DFT results

TiRuO3 (titanium ruthenium oxide) (R3c, no. 161)
functional: PBE
formation energy: -1.97 eV/atom

ZrPtS4 (zirconium platinum sulfide) (C2/m, no. 12)
functional: PET-OMat-S+D3(BJ) (machine-learned potential)
formation energy: -0.97 eV/atom

SiCO4 (Cmmm, no. 65)
functional: mBJ
effective mass of electrons: 0.47 m0

PdCrO2 (palladium chromium oxide) (C2/m, no. 12), under uniaxial strain of +3% in the [010] direction, other dimensions fixed
functional: LDA
average distance from each atom to its closest neighbor: 1.949 Å
distance from chromium to the closest atom in its first coordination shell: 1.934 Å
d_max from Cr to its first coordination shell: 1.953 Å

Zr3Si3N8 (R-3m)
functional: PBEsol
density ρ: 5.144 g/cm³
average distance from each atom to its closest neighbor: 1.971 Å
cell parameter a: 5.879 Å
lattice constant c: 15.21 Å
average nearest-neighbor distance at the 6-coordinate Si site: 1.949 Å

Zn4SSe2Te (P3m1, no. 156), +0.8% (0001) biaxial strain
functional: r2SCAN
effective mass of electrons: 0.15 m0

MgYGaSnN4 (Pm)
functional: r2SCAN
computed direct band gap: 1.295 eV

HfN (F-43m)
functional: vdW-DF-cx
remark: doubtful
average vF: 7.454 10⁵ m/s

Ge2BiSb3S8 (Cm, no. 8)
functional: HSE06@PBE
remark: doubtful: the step to a band edge, which was taken from another method's bands, may not hold here
computed band gap Eg: 0.20 eV

MgCo3Ni3Sn6 intermetallic (Cmm2, no. 35), +0.8% (001) biaxial strain
functional: PBE
magnetization M: 0.11 μB per atom

SrZn2PAs (P4mm, no. 99)
functional: PBEsol
remark: doubtful: the gap is so narrow that the bands may be crossed or inverted
computed band gap Eg: 0.12 eV

HgMnTe2 (P-4m2), +1.5% biaxial strain in the (001) plane
functional: PBE
perpendicular strain ε⊥ along the (001) normal: -2.066 %

FeCo2Pd (Pmmm)
functional: PBEsol
density of states N(E) averaged over approximately EF ± 0.2 eV: 0.955 states/eV per atom
average vF: 2.935 10⁵ m/s
spin polarization around the Fermi energy: -65.65 %
largest local spin magnetic moment μ_spin: 2.618 Bohr magnetons

SnGe2Se2Te (P-3m1, no. 164)
functional: SevenNet-l3i5 (machine-learned potential)
GH: 29.46 GPa
isotropic Young's modulus in the Voigt–Reuss–Hill (VRH) scheme: 74.09 GPa
C11: 87.29 GPa
C12: 26.46 GPa
C13: 38.65 GPa
C33: 76.24 GPa

hexagonal titanium diboride, at 16 GPa
functional: PBEsol
volume change: -5.325 %

RhCo intermetallic (P-6m2, no. 187)
functional: PBE
cell parameter a: 2.657 Å
lattice constant c: 4.195 Å
density ρ: 10.48 g/cm³
average distance from each atom to its closest neighbor: 2.599 Å
minimum Rh–neighbor distance d_min: 2.599 Å

HfSnS4 (hafnium tin sulfide) (Cmmm, no. 65), +1% (001) biaxial strain
functional: PBE
computed band gap Eg: 0.00 eV

VPtSi (vanadium platinum silicide) (F-43m, no. 216)
functional: PBEsol
remark: without LO-TO splitting
highest Γ-point phonon frequency: 291 cm^-1

ordered W0.5Mo0.5Se2, nanosheet, uniaxial strain εyy = +1.5%, y in-plane and ⊥ shortest lattice vector
functional: PBE
electron affinity: 3.86 eV

ZrSn2GeSi2N8 (Pm, no. 6), uniaxial [001] strain of -1.5%
functional: PBE
E_strain: 1.009 meV atom⁻¹
uniaxial normal stress (compression negative): -1.358 GPa

VO2 (I4/mmm), spins ferromagnetic
functional: PBEsol
volume: 23.1 Å3/atom
measured: VO2 (P21/c): volume 9.84 Å³/atom (diffraction)

TiSn2S4Se2 (P-3m1, no. 164)
functional: PET-MAD-S 1.6+D3(BJ) (machine-learned potential)
volume: 22.8 Å3/atom

MoVS4 (P-6m2), at 2 GPa
functional: rev-vdW-DF2
cell parameter a: 3.144 Å
lattice constant c: 11.76 Å
density ρ: 4.537 g/cm³
average distance from each atom to its closest neighbor: 2.371 Å
distance from molybdenum to the closest atom in its first coordination shell: 2.400 Å
d_max from Mo to its first coordination shell: 2.400 Å

AlB3N4 (Imm2, no. 44), at 6 GPa
functional: r2SCAN+D3(BJ)
remark: doubtful
hole conductivity effective mass (directional harmonic mean): 1.106 m0